cubic TiMnCo4 (F-43m, cubic); DFT-LDA; N(E) within ~0.2 eV of EF 1.297 states/eV per atom; spin polarisation in the vicinity of the Fermi level -26.68 %; maximum local spin moment 2.963 μ_B; MAE per atom (> 0 for easy axis) 0.000 meV/atom; magnetocrystalline anisotropy energy per unit volume (positive values favor an easy axis) 0.000 MJ/m³; orbital magnetic moment μL of the most magnetic species 0.037 μ_B
K5PdAgO2 (P4/mmm), +2% uniaxial strain along [001]; GGA-PBEsol; ΔE vs. the undeformed cell 1.919 meV/atom; axial stress under uniaxial loading (tensile positive) 1.121 GPa
orthorhombic Fe4Co2PdNi3 (Amm2, orthorhombic); BEEF-vdW; N(E) within ~0.2 eV of EF 0.770 states/eV per atom; spin polarisation in the vicinity of the Fermi level -61.08 %; maximum local spin moment 2.806 μ_B
HfWMn4 (F-43m); r²SCAN; mean atomic volume 12.9 Å³ per atom
tetragonal chromium(II) telluride (I-4m2, tetragonal); AM05+SOC (remark: not the ground state); N(E) within ~0.4 eV of EF 0.455 states/eV per atom; maximum local spin moment 3.508 μ_B; largest absolute orbital contribution to an atom's magnetic moment 0.027 μ_B; vs experimental value: CrTe (NiAs type, P63/mmc): ordered moment 2.45 μB (for Cr)
tetragonal Mg2SeTe (P-4m2, tetragonal); PBEsol+D3(BJ); mean atomic volume 28.6 Å³ per atom
HfTiNbN3 (P3m1); RPA@r²SCAN; E_f -1.53 eV/atom
orthorhombic SrPdSi2 (Cmcm, orthorhombic); DFT-LDA (remark: doubtful: it includes the strain energy of another functional's geometry); E_f -0.71 eV/atom
Ho2CN2O2 (P-3m1), at 5 GPa; HSE (remark: doubtful: the cells may be in different spin or electronic states, so their differences needn't come from the stated change); orientationally averaged effective hole mass (harmonic average) 2.913 m_e; maximum local spin moment 3.940 μ_B
C4S6 (P21/c), at 1.5 GPa; r²SCAN+D3(BJ) (remark: doubtful); me* 1.09 m_e
orthorhombic Sn5STe4 (Imm2, orthorhombic); GGA-PBEsol; E_f -0.30 eV/atom
LaRuIrAsP (C222); GGA-PBEsol; mean atomic volume 18.2 Å³ per atom
orthorhombic Ca2MnO3 (Immm, orthorhombic), +3.6% uniaxial strain along [010]; DFT-LDA (remark: doubtful); orientationally averaged effective hole mass (harmonic average) 5.572 m_e
FeAl (Pm-3m), +2% uniaxial strain along [110]; HISS (remark: doubtful: the cells may be in different spin or electronic states, so their differences needn't come from the stated change); magnetization M 0.98 μ_B/atom
PuAl2 (P6/mmm); r²SCAN+SOC (remark: not the ground state); N(E) within ~0.2 eV of EF 0.826 states/eV per atom; maximum local spin moment 4.917 μ_B; largest absolute orbital contribution to an atom's magnetic moment 1.030 μ_B
cobaltous chloride, atomically thin sheet; GGA-PBEsol; maximum local spin moment 2.430 μ_B
tetragonal cobalt(II) niobate (P42/mnm, tetragonal); HSE12; calculated band gap 3.77 eV
tetragonal plumbic oxide (I41/amd, tetragonal); optB88-vdW; N(E) within ~0.2 eV of EF 0.451 states/eV per atom
ZnHfNbC (P2/m); GGA-PBEsol; lowest Γ-point phonon frequency excluding acoustic modes (imaginary reported as negative) 70.45 1/cm
Mn4N (Pm-3m); WC (remark: doubtful); magnetization M 0.31 μ_B/atom; vs experimental value: saturation moment per atom 0.2 μB
AgBGe4N4 (P-43m); rMGGAC; orientationally averaged effective hole mass (harmonic average) 1.012 m_e
monoclinic PdSn (P21/m, monoclinic); r²SCAN; mean atomic volume 19.0 Å³ per atom; vs experimental value: PdSn (Pnma): volume 18.74 Å³/atom (diffraction)
monoclinic Li2GeTe3 (Cc, monoclinic); GGA-PBEsol; mean atomic volume 27.7 Å³ per atom
NaCl-type strontium monoxide, +3% biaxial strain in the (110) plane; rigid-ion Morse (force field); mean atomic volume 17.7 Å³ per atom; vs experimental value: unstrained SrO (Fm-3m): volume 17.19 Å³/atom (298 K, diffraction)